DFT results

tetragonal GaYN$_2$ (space group P4/mmm) | PBE | crystal density: 6.024 g/cc | mean nearest-neighbour distance: 2.330 Å | a: 3.323 Å | c-axis length: 4.660 Å | average distance from the Y site to its 6 nearest neighbors: 2.343 Å
orthorhombic Bi$_2$S$_3$ | PBE | crystal density: 6.418 g/cc | mean nearest-neighbour distance: 2.667 Å | a: 11.84 Å | b lattice parameter: 4.018 Å | c-axis length: 11.18 Å | mean radius of the first coordination shell around the sulfur site: 2.858 Å; vs experimental value: density 6.78 g/cm³ (orthorhombic, 298 K), a = 11.316, b = 3.971, c = 11.178 Å (diffraction, on the paper's own axes)
La3Si2N3O4 (space group Immm) | PBE | crystal density: 6.646 g/cc | mean nearest-neighbour distance: 2.102 Å | a: 3.637 Å | b lattice parameter: 3.725 Å | c-axis length: 21.35 Å | average distance from the Si site to its 5 nearest neighbors: 1.843 Å
rhombohedral MgSnO$_2$ (space group R$\bar{3}$m) | PBEsol | crystal density: 5.813 g/cc | mean nearest-neighbour distance: 2.246 Å | a: 3.189 Å | c-axis length: 17.03 Å | average distance from the Sn site to its 6 nearest neighbors: 2.517 Å